With PBEsol, we obtain for Ag6AsPS8 in Pm (-1.6% uniaxial strain along [100]) (remark: without LO-TO splitting) a highest zone-center phonon of 502 cm-1. With PBEsol, we obtain for Ga5AlN4P2 in P3m1 an elastic constant C33 of 272.7 GPa, an elastic constant C44 of 59.04 GPa, a Poisson's ratio (Hill average) of 0.281, a Vickers hardness (empirical estimate) of 10.32 GPa, a longitudinal speed of sound in a polycrystal of 6.752 km/s and a transverse speed of sound in a polycrystal of 3.724 km/s. In experiments on C2 Pd1 Rb2 (P-3m1), the volume is 26.30 Å³/atom (diffraction). Calculations on C2 Pd1 Rb2 in P-3m1 with PBEsol yield a volume of 26 Å³/atom. Calculations on B6PAs3Sb2 in P3m1 with PBEsol yield a volume of 15 Å³/atom. With HSE06, we obtain for Hg2 Sn1 Te4 Zn1 in Pmm2 a computed smallest direct gap of 1.273 eV and a hole mass (harmonic mean over directions) of 0.534 m_e. Calculations on B2 N1 P1 in I-42d (+2% uniaxial strain along [100]) with PBEsol yield an energy relative to the unstrained cell of 4.607 meV/atom and a uniaxial stress, positive in tension of 8.906 GPa. Calculations on Ti4AsInN2 in P-6m2 with r2SCAN+SOC yield a density of states within about 0.2 eV of the Fermi level of 0.475 states/eV per atom. With WC, we obtain for Ca1 Ge2 Pt2 Si4 Sr1 in Amm2 a formation energy of -0.7 eV/atom.